Computed values

crystal  symmetry  case  functional  remark  result  experimental value
tetragonal BaY2Bi2O  P4/mmm, #123  -  r2SCAN+rVV10  -  volumetric mass density 7.11 g/cc; energy above the lowest-energy combination of other phases 91 meV atom⁻¹; cohesive energy Ec 4.97 eV per atom; density of states at the Fermi level 0.17 per eV per atom  -
orthorhombic Nb4BN2  Cmcm, #63  -  DFT (r2SCAN)  -  volumetric mass density 7.97 g/cc; energy above the lowest-energy combination of other phases 123 meV atom⁻¹; cohesive energy Ec 6.88 eV per atom; density of states at the Fermi level 0.45 per eV per atom  -
monoclinic Y2Sc3Ni3  P21/c, #14  -  DFT (r2SCAN)  -  volumetric mass density 5.05 g/cc; energy above the lowest-energy combination of other phases 51 meV atom⁻¹; cohesive energy Ec 4.58 eV per atom; density of states at the Fermi level 0.79 per eV per atom  -
Ti4Mn2O  Fd-3m  no spin  DFT (r2SCAN)  -  atomic volume 13 A^3/atom  -
orthorhombic Sc2Ti7Mo3N15  Cmc21, #36  treated as non-magnetic  DFT (r2SCAN)  -  atomic volume 11 A^3/atom  -
orthorhombic RaAu2SnS4  Pban, #50  -  DFT (r2SCAN)  -  magnetic moment per atom 0.0 μB/atom  -
monoclinic KCoSe2  C2/c, #15  -  r2SCAN+rVV10  -  bulk modulus K 29 GPa  -
orthorhombic Zr3Mo2Co2Si2  Amm2, #38  -  DFT (r2SCAN)  -  volumetric mass density 7.25 g/cc; energy above the lowest-energy combination of other phases 120 meV atom⁻¹; cohesive energy Ec 5.71 eV per atom; density of states at the Fermi level 0.48 per eV per atom  -
rhombohedral BiScTe3  R-3m, #166  -  r2SCAN+rVV10  -  theoretical smallest valence-to-conduction band separation at the same k-point 0.17 eV  -
monoclinic Ga2HfO3  Pc, #7  -  DFT (r2SCAN)  -  atomic volume 14 A^3/atom  -
trigonal ordered Sc0.8Al0.2N  P3m1, #156  -  DFT (r2SCAN)  -  volumetric mass density 4.10 g/cc; energy above the lowest-energy combination of other phases 39 meV atom⁻¹; cohesive energy Ec 6.40 eV per atom; density of states at the Fermi level 0.06 per eV per atom  -
rhombohedral ScZrN  R-3m, #166  -  DFT (r2SCAN)  the magnetic order is undecided  maximum local moment m_max 0.09 Bohr magnetons; net magnetization 0.02 T; modulus of the electron spin polarization P(EF) 22 %  -
orthorhombic CrMoF7  C2221, #20  -  r2SCAN+U+rVV10  -  magnetic moment per atom 0.0 μB/atom  -
triclinic HC(NH2)2FeS2  P-1, #2  -  r2SCAN+rVV10  -  atomic volume 12 A^3/atom  -
trigonal Ge2ReO6  P-31m, #162  -  DFT (r2SCAN)  -  maximum local moment m_max 1.49 Bohr magnetons; net magnetization 0.00 T; ferromagnetic stabilization energy relative to the lowest competing magnetic order -33 meV per magnetic atom  -
monoclinic Na3Mn2P3  P21/m, #11  -  DFT (r2SCAN)  -  maximum local moment m_max 3.65 Bohr magnetons; net magnetization 0.00 T; modulus of the electron spin polarization P(EF) 0.00 %; ferromagnetic stabilization energy relative to the lowest competing magnetic order -445 meV per magnetic atom  -
orthorhombic PaBC  Cmcm, #63  -  DFT (r2SCAN)  -  bulk modulus K 218 GPa  -
orthorhombic Ca3SiO  Pnma, #62  -  DFT (r2SCAN)  -  theoretical band gap 0.3 eV  band gap 0.87 eV (powder, diffuse reflectance)
orthorhombic Li3Ni2N2  Pmm2, #25  -  DFT (r2SCAN)  -  formation energy -0.3 eV per atom  -
monoclinic VMoF8  P21, #4  -  r2SCAN+U+rVV10  -  formation energy -2.8 eV per atom  -
monoclinic Zr3Cu5  P21, #4  -  DFT (r2SCAN)  -  atomic volume 16 A^3/atom  -
AuIn2GaO5  R3m  -  DFT (r2SCAN)  -  atomic volume 13 A^3/atom  -
rhombohedral NbMn3Ru5  R3, #146  -  DFT (r2SCAN)  -  formation energy 0.0 eV per atom  -
rhombohedral Cs4LiMgFe2(CN)12  R-3m, #166  -  DFT (r2SCAN)  the magnetic order is undecided  maximum local moment m_max 0.46 Bohr magnetons; net magnetization 0.02 T; modulus of the electron spin polarization P(EF) 100 %; ferromagnetic stabilization energy relative to the lowest competing magnetic order 0.0 meV per magnetic atom  -
hexagonal CsZr3F13  P63mc, #186  -  r2SCAN+rVV10  -  bulk modulus K 45 GPa  -
trigonal GaVO4  P3121, #152  -  hybrid DFT (HSE06)  -  elastic modulus E at the HSE06 level 34 GPa; shear modulus μ 16 GPa; B 13 GPa; lowest shear modulus over all planes and directions 9.3 GPa  -
triclinic Sc2Mn5  P1, #1  -  DFT (r2SCAN)  -  maximum local moment m_max 3.96 Bohr magnetons; net magnetization 0.00 T; modulus of the electron spin polarization P(EF) 0.00 %; ferromagnetic stabilization energy relative to the lowest competing magnetic order -186 meV per magnetic atom  -
MgTaSbO6  P42nm  -  r2SCAN+rVV10  -  atomic volume 11 A^3/atom  -
cubic LaCu7O12  Im-3, #204  -  hybrid DFT (HSE06)  -  theoretical band gap 1.8 eV  -
orthorhombic MoMn2Co3B3 (211)  Pmma, #51  -  DFT (r2SCAN)  -  specific surface energy 3.0 J/m2  -
tetragonal MgCrSi  P4/nmm, #129  -  DFT (PBEsol)  -  shear modulus μ 53 GPa; modulus of elasticity in tension 134 GPa  -
monoclinic YNi2F7  P21, #4  -  r2SCAN+U  -  maximum local moment m_max 1.75 Bohr magnetons; net magnetization 0.00 T; ferromagnetic stabilization energy relative to the lowest competing magnetic order -17 meV per magnetic atom  -